| Compound | Space group | System | Method | Remark | Result | measured |
|---|---|---|---|---|---|---|
| Zr4N4Cl3Br | - | nanosheet | r²SCAN | - | orientationally averaged effective hole mass (harmonic average) 0.493 mₑ | - |
| Pt2SnSi | Pmn21 | (100) surface, 7.2 Å film | r²SCAN | doubtful: it includes the strain energy of another functional's geometry | γ_surf 1.28 J/m2 | - |
| hexagonal MoSSe | P-6m2 | substitutional tantalum on the molybdenum site (next to 6 S), 1/8 substitution | optB88-vdW | doubtful: it includes the strain energy of another functional's geometry | substitution energy E_sub -0.86 eV | - |
| R-Nb2O5 | C2/m | (100) surface plane, 19.4 Å thin film | SevenNet-0 (machine-learned potential) | - | γ_surf 0.63 J/m2 | - |
| In3Al2GaSe6 | - | nanosheet | revPBE+D3(BJ) | doubtful: it includes the strain energy of another functional's geometry | ΔE_mix vs. isostructural 2D InGaSe2 and 2D InAlSe2 -3.267 meV per atom | - |
| tetragonal InBi | P4/nmm | (001) surface plane, 4.9 Å thin film | GGA-PBE | - | work function φ 4.33 eV | - |
| rock salt BaO | Fm-3m | (110) surface plane, 5.9 Å thin film | MACE-MPA-0 (machine-learned potential) | - | γ_surf 0.88 J/m2 | - |
| anti-CdI2-type Ti2O | - | (11-20) surface plane, 6.0 Å thin film | GGA-PBE | - | work function φ 3.16 eV | - |
| Si2GeC | P-4m2 | - | rev-vdW-DF2 | - | bulk modulus 114 GPa | - |
| PtAl | P4/mmm | (110) surface, 18.1 Å film | revPBE | - | theoretical E_g 0.00 eV | bulk PtAl (cubic chiral B20 (FeSi type), P213): band gap 0 eV (metallic, no gap) |
| BiSbSe3 | - | substitutional arsenic on the selenium site (next to 3 Sb) in a sheet, 1/21 substitution | HSEsol | doubtful | IP 5.92 eV | - |
| tetragonal ScGaAl2N4 | P4mm | (110) surface plane, 10.7 Å thin film | LDA | doubtful: it includes the strain energy of another functional's geometry | γ_surf 1.25 J/m2 | - |
| wurtzite-derived MgGeN2 | - | (100) surface plane, 8.3 Å thin film | HSE03 | - | EA 3.19 eV | - |
| MoNbS4 | P-6m2 | neutral Mo vacancy, 24-atom cell | r²SCAN | - | density of states within about 0.4 eV of the Fermi energy 0.686 states/eV per atom | - |
| Si3Ge3N8 | Pm | Ce substituting for Si (site 3 of 3), 1 in 6 | GGA-PBEsol | - | lattice parameter a 7.908 Å; cell length b 3.084 Å; unit-cell edge length c 8.078 Å; ⟨d⟩ from the doped site to its 4 NNs 2.138 Å; relative change in mean atomic volume 5.899 % | - |
| CuO | P42/mmc | - | GGA-PBE | - | lattice parameter a 2.948 Å; unit-cell edge length c 5.160 Å | - |